Calculated properties

As measured, MgS (Fm-3m) has a volume of 17.61 Å³/atom (diffraction). Within r²SCAN, wurtzite MgS (P63mc) is found to have a cell volume per atom of 22.6 Å³/atom.
Li2TaVO6 (C2/m, no. 12) was studied in PET-OMat-S (machine-learned potential), where its cell volume per atom equals 11.7 Å³/atom.
Within GGA-PBE, GeSi2N4 (R3m, no. 160) ([0001] axis strained uniaxially by -3%) is found to have a cell volume per atom of 8.8 Å³/atom.
Within GGA-PBE, Ge5SiN8 (Pm) is found to have a cell volume per atom of 12.4 Å³/atom.
Li2TaNbO6 (R3, no. 146) (biaxially strained by +3% in the (0001) plane) was studied in GGA-PBE, where its cell volume per atom equals 12.1 Å³/atom.
Within MACE-MPA-0 (machine-learned potential), La2ScTiO6 (P4/mmm, no. 123) is found to have a cell volume per atom of 12.9 Å³/atom.
Within SevenNet-l3i5 (machine-learned potential), Tl3CeF6 (Fm-3m) is found to have a cell volume per atom of 23.7 Å³/atom.
Within LAK, CuIn2 (Fm-3m, no. 225) is found to have a cell volume per atom of 22.5 Å³/atom.
Within GGA-PBE, PtPd3SiGe3 (Pm, no. 6) (biaxially strained by -2% in the (001) plane) is found to have a cell volume per atom of 16.0 Å³/atom.
In the lab, AlAs (F-43m) shows a volume of 22.67 Å³/atom (diffraction). Within WC, zinc-blende AlAs (F-43m) is found to have a cell volume per atom of 23.2 Å³/atom.
Within PET-OMat-S (machine-learned potential), PbSi5Ge4C2 (Cm) (+0.5% biaxial strain in the (001) plane) is found to have a cell volume per atom of 19.2 Å³/atom.
InBN2 (Cm, no. 8) was studied in rev-vdW-DF2, where its cell volume per atom equals 13.3 Å³/atom.
ZrNF (P42/mmc, no. 131) was studied in SevenNet-0 (machine-learned potential), where its cell volume per atom equals 11.8 Å³/atom.
PbGe3Se4 (Pm, no. 6) was studied in r²SCAN+rVV10, where its cell volume per atom equals 24.9 Å³/atom.
Within PBE+D3(BJ), TiMoS3Se (P3m1, no. 156) ([11-20] axis strained uniaxially by -1.5%) is found to have a cell volume per atom of 18.3 Å³/atom.
As measured, NiCO3 (R-3c) has a volume of 8.98 Å³/atom (diffraction). calcite-type NiCO3 was studied in GGA-PBEsol (remark: not the ground state), where its cell volume per atom equals 8.7 Å³/atom.
Sc4AlN5 (R-3m, no. 166) ([11-20] axis strained uniaxially by -0.5%) was studied in GGA-PBE, where its cell volume per atom equals 10.9 Å³/atom.
Within GGA-PBEsol, SnZn3O4 (P3m1, no. 156) is found to have a cell volume per atom of 13.2 Å³/atom.
NbAsI (Cm, no. 8) ([100] axis strained uniaxially by -3%) was studied in GGA-PBE, where its cell volume per atom equals 26.3 Å³/atom.
CsKMnO3 (Cmcm, no. 63) was studied in PBE+U, where its cell volume per atom equals 18.2 Å³/atom.
Within SevenNet-l3i5 (machine-learned potential), Ti3AlC2 (P63/mmc, no. 194) is found to have a cell volume per atom of 12.8 Å³/atom.
GeSSe (P-3m1) (+0.75% biaxial strain in the (0001) plane) was studied in PBE+D3(BJ), where its cell volume per atom equals 20.9 Å³/atom.
Co2NiSi6 (I4/mmm) (-1% uniaxial strain along [100]) was studied in r²SCAN, where its cell volume per atom equals 12.5 Å³/atom.
Within GGA-PBE, BaAu2PbO4 (C2/m, no. 12) (biaxially strained by +1.5% in the (001) plane) is found to have a cell volume per atom of 20.5 Å³/atom.
Li2Ag2Sn2Sb3As (Fmm2, no. 42) was studied in SevenNet-l3i5 (machine-learned potential), where its cell volume per atom equals 27.3 Å³/atom.
Within GGA-PBE, τ-MnAl (P4/mmm, no. 123) is found to have a cell volume per atom of 13.2 Å³/atom.
Within MACE-MPA-0+D3(BJ) (machine-learned potential), SnGeSi2O8 (Pmmm) is found to have a cell volume per atom of 9.5 Å³/atom.
Within GGA-PBEsol, CrNbO4 (Pmn21, no. 31) is found to have a cell volume per atom of 11.6 Å³/atom.
BaAl2SnO6 (P4/mmm, no. 123) was studied in SevenNet-l3i5 (machine-learned potential), where its cell volume per atom equals 11.2 Å³/atom.
Within PBE+U, Ba2SrMn6O15 (C2/m, no. 12) is found to have a cell volume per atom of 12.2 Å³/atom.
TaSi (P63/mmc, no. 194) (at a pressure of 3 GPa) was studied in optB88-vdW, where its cell volume per atom equals 20.5 Å³/atom.
In2Al3As5 (C2, no. 5) (biaxially strained by +2% in the (001) plane) was studied in SevenNet-l3i5+D3(BJ) (machine-learned potential), where its cell volume per atom equals 25.5 Å³/atom.